* 2H-GeC, wurtzite-type initial configuration: PET-MAD-S 1.6+D3(BJ) (machine-learned potential) bulk elastic modulus 182 GPa
* platinum zirconium titanium sulfide PtZrTiS6, ultrathin sheet, +3% in-plane biaxial strain: PBE+SOC harmonic average of the effective mass of holes over crystal directions 0.548 m0
* GeSi5N8 (space group Pm): DFT-PBE (remark: doubtful) formation energy per atom -0.91 eV/atom
* tetragonal titanium niobium nitride TiNbN2 (space group P4/mmm): DFT-PBEsol DOS within ~0.4 eV of E_F 0.459 states/eV per atom
* MnP-type WP (space group Pnma), biaxial ε_∥ = +1.5%, (001) plane: PET-OMAD-S (machine-learned potential) E(ε) − E(0) 5.318 meV atom⁻¹, avg. in-plane stress (+ = tension) 4.110 GPa
* half-Heusler CuMgSb (space group F-43m), biaxial ε_∥ = -1.5%, (001) plane: PET-MAD-S 1.6 (machine-learned potential) V/N 19.3 Å^3/atom [lab value: unstrained CuMgSb (F-43m): volume 19.55 Å³/atom (diffraction)]
* tetragonal CdPbPF (space group P4/nmm): optB88-vdW formation energy per atom -0.95 eV/atom
* rhombohedral AlInPAs (space group R3m): HSE06@PBE calculated bandgap 1.51 eV
* cubic Cs3Sb, under 2 GPa: DFT-PBEsol calculated bandgap 0.81 eV [lab value: Cs3Sb (DO3, Fm-3m) at ambient pressure: band gap 1.6 eV]
* tetragonal ordered AlAs0.5Sb0.5 (space group P-4m2): DFT-PBE calculated bandgap 0.71 eV
* HfW2TiSi4 (space group Pm): rVV10 (remark: doubtful: it includes the strain energy of another functional's geometry) formation energy per atom -0.23 eV/atom
* Ga2AlAs3 (space group P3m1), -1.6% biaxial strain in the (10-10) plane: DFT-PBE V/N 23.3 Å^3/atom
* cubic iron gallium nitride Fe3GaN (space group Pm-3m): DFT (LDA) DOS within ~0.2 eV of E_F 1.065 states/eV per atom
* monoclinic intermetallic Ti2Nb5 (space group C2/m), biaxial ε_∥ = -1%, (001) plane: DFT-PBE a-axis lattice constant 18.81 Å, b 4.587 Å, unit cell dimension c 2.888 Å, volumetric mass density 7.504 g/cm^3, mean distance to the closest neighbouring atom 2.797 Å, min. Nb–1NN distance 2.764 Å
* B2 TiRu (space group Pm-3m): DFT-PBEsol DOS within ~0.2 eV of E_F 0.255 states/eV per atom, average Fermi velocity 7.072 10⁵ m/s
* wurtzite GaN (space group P63mc), -1% uniaxial strain along [1-100]: Stillinger-Weber (force field) V/N 11.4 Å^3/atom [lab value: unstrained GaN (P63mc): volume 11.52 Å³/atom (diffraction)]